* Li6SiTe in Pmmm: GGA-PBEsol volume 24.6 Å³ per atom
* LaY2ScO6 in R3, +2% uniaxial strain along [11-20]: DFT-LDA volume 13.6 Å³ per atom
* Ir3Ce in R-3m: PET-OMat-S (machine-learned potential) volume 18.1 Å³ per atom [experiment: volume = 17.65 Å³/atom (diffraction)]
* GeTiO3 in P4mm: GGA-PBE volume 13.3 Å³ per atom